## CuO2Zn [#187]
DFT (PBE) results
density: 5.840 g/cm³
mean distance to the nearest neighbour: 2.018 Å
lattice constant a: 3.496 Å
lattice constant c: 4.323 Å
mean distance from the Cu site to its 5 nearest neighbours: 2.076 Å

## HfTiO4 [P-4m2]
DFT (LDA) results
calculated smallest direct gap: 2.363 eV

## Br2Ge3I4 [#164], -2% biaxial strain in the (0001) plane
DFT (LDA) results
calculated band gap: 0.97 eV

## cubic strontium titanium oxide
DFT (PBEsol) results
electron effective mass: 0.54 electron masses
observed: electron mass = 1.8 mₑ (roughly, a density-of-states mass, at light doping, below 9 K, from the electronic specific heat, on Nb-doped single crystals)